Calculated properties

NiCd2Al in Pm by MACE-MPA-0 (machine-learned potential) -> shear modulus (Hill average) 21.15 GPa, Young's modulus (Hill average) 56.29 GPa, Poisson's ratio (Hill average) 0.330, longitudinal speed of sound in a polycrystal 3.427 km/s, transverse speed of sound in a polycrystal 1.725 km/s, elastic Debye temperature 219.2 K
BeLa3PS4 in P-43m, +2% biaxial strain in the (001) plane by PBEsol -> density 4.258 g/cm³, mean distance to the nearest neighbour 2.455 Å, shortest distance from S to its first shell of neighbours 2.098 Å, longest distance from S to its first shell of neighbours 2.098 Å, strain normal to the (001) plane -2.152 %
TiSnSSe3, two-dimensional structure, -2% uniaxial strain along a shortest lattice vector by PBE -> uniaxial stress, positive in tension -0.465 N/m
AgInSTe in I212121 by rev-vdW-DF2 -> formation energy -0.32 eV/atom
Co3Pd in P-6m2 by MACE-MPA-0 (machine-learned potential) (remark: without LO-TO splitting) -> highest zone-center phonon 245 cm-1
CuZn3O4 in C2/m, -0.5% biaxial strain in the (001) plane by r2SCAN -> magnetic moment 0.12 μB/atom
tungsten(VI) oxide in Cmcm by LDA (remark: doubtful) -> hole mass (harmonic mean over directions) 1.531 m_e
oP10-iron tetraboride, at 5 GPa by RPBE -> density of states within about 0.2 eV of the Fermi level 0.339 states/eV per atom
ZrTiTa2Ir4Si4 in Pm, -1% biaxial strain in the (001) plane by PBE -> lattice constant a 6.358 Å, lattice constant b 3.830 Å, lattice constant c 7.394 Å, density 12.75 g/cm³, mean distance to the nearest neighbour 2.507 Å, shortest distance from Ti to its first shell of neighbours 2.671 Å
K2CuGaBr6 in Fm-3m, at 3 GPa by revPBE -> calculated band gap 0.00 eV
AgSbTi2O6 in R3, -0.75% biaxial strain in the (0001) plane by PBE -> volume 13.6 Å³/atom
Pt6PbSi2 in P-62m by PBE -> calculated band gap 0.00 eV
niobium monocarbide in P-6m2 by MACE-MPA-0 (machine-learned potential) -> volume 11.8 Å³/atom [experiment: NbC (Fm-3m): volume 11.16 Å³/atom (diffraction)]
Zr2GeSiO8 in Cmm2 by mBJ -> electron effective mass 2.37 m_e
alpha-aluminium fluoride in R-3c, at 6 GPa by PBEsol -> calculated band gap 8.11 eV [experiment: AlF3 (R-3c) at ambient pressure: band gap 11.0 eV (approximate value)]
Ca2AsF in P-3m1 by PET-MAD-S 1.6 (machine-learned potential) -> lowest optical phonon at the zone centre (negative if imaginary) -151.1 cm⁻¹
iron platinum in Pm-3m by revTPSS (remark: not the ground state) -> magnetic moment 1.72 μB/atom [experiment: FePt (P4/mmm): net moment 1.7 μB/atom]
TaNbSe5 in Cm by PBE -> volume 32.2 Å³/atom
ordered AlP0.25As0.75 in Amm2, +3.6% shear strain between [001] and [010] by GFN1-xTB (tight binding) -> energy relative to the unstrained cell 3.588 meV/atom, shear stress 1.478 GPa
chalcopyrite copper gallium diselenide, +3% biaxial strain in the (001) plane by PET-OMAD-S+D3(BJ) (machine-learned potential) -> energy relative to the unstrained cell 8.431 meV/atom, mean in-plane stress, positive in tension 2.092 GPa
magnesium germanium phosphide in R-3m by r2SCAN -> density 3.732 g/cm³, mean distance to the nearest neighbour 2.565 Å, lattice constant a 3.592 Å, lattice constant c 18.98 Å, mean distance from the P site to its 6 nearest neighbours 2.611 Å [experiment: MgGeP2 (sphalerite, F-43m): density 2.92 g/cm³ (298 K, X-ray)]
Hf2WTiO8 in C2/m by PET-MAD-S 1.6 (machine-learned potential) -> bulk modulus 222 GPa
Cu2CoPtAl4 in Cmmm by MACE-MPA-0 (machine-learned potential) (remark: doubtful: it relaxed to a cell whose proportions differ from the given one's by over 8%) -> formation energy -0.50 eV/atom
MnFe2Ni3 in P2/m by r2SCAN -> density of states within about 0.2 eV of the Fermi level 0.582 states/eV per atom, spin polarisation near the Fermi level -50.10 %, largest spin moment on one atom 3.439 μB